Crystal; Space group; System; Method; Result; lab value
Cu3Al5; Pmm2; Ga substituting for Al (site 3 of 4), 20% Ga; GGA-PBE; "lattice constant a 3.795 Å; cell parameter along the b axis 5.703 Å; ⟨d⟩ from the doped site to its 12 NNs 2.752 Å; per-atom volume change ΔV/V_0 0.628 %"; -
ordered InSe0.5S0.5; #186; -; r2SCAN+D3(BJ); "lattice constant a 3.945 Å; c lattice constant 16.72 Å"; -
1T-PtSe2; P-3m1; under +2.4% of biaxial strain in the (0001) plane; rev-vdW-DF2; "lattice constant a 3.862 Å; c lattice constant 4.825 Å"; unstrained PtSe2 (Cd(OH)2 type, P-3m1): a = 3.728, c = 5.081 Å (293 K, X-ray powder diffraction)
delafossite CuLaO2; #166; -; GGA-PBEsol; "lattice constant a 3.819 Å; c lattice constant 16.81 Å"; a = 3.833, c = 17.092 Å (delafossite)
NaPSr; #189; -; GGA-PBE; "lattice constant a 7.701 Å; c lattice constant 4.498 Å; ρ_calc 3.053 g/cm3; nearest-neighbor distance averaged over all atoms 3.024 Å; minimum nearest-neighbour distance 2.920 Å"; -
Hg3Zn2Se2Te3; R3m; -; GGA-PBE; "lattice constant a 4.452 Å; c lattice constant 54.80 Å; ρ_calc 6.743 g/cm3; nearest-neighbor distance averaged over all atoms 2.672 Å; minimum nearest-neighbour distance 2.484 Å"; -
Mg2CaSn2S5; I4/mmm; -; GGA-PBE; "lattice constant a 3.995 Å; c lattice constant 27.76 Å; ρ_calc 3.645 g/cm3; nearest-neighbor distance averaged over all atoms 2.656 Å; minimum nearest-neighbour distance 2.525 Å"; -
MgN2Si; #166; -; GGA-PBE; "lattice constant a 2.851 Å; c lattice constant 14.69 Å; ρ_calc 3.876 g/cm3; nearest-neighbor distance averaged over all atoms 1.999 Å; average distance d_avg from Mg to the 6 nearest atoms 2.174 Å"; "a = 2.838, c = 14.558 Å (powder); MgN2Si (Pna21): density 3140 kg/m³ (ceramic, 300 K)"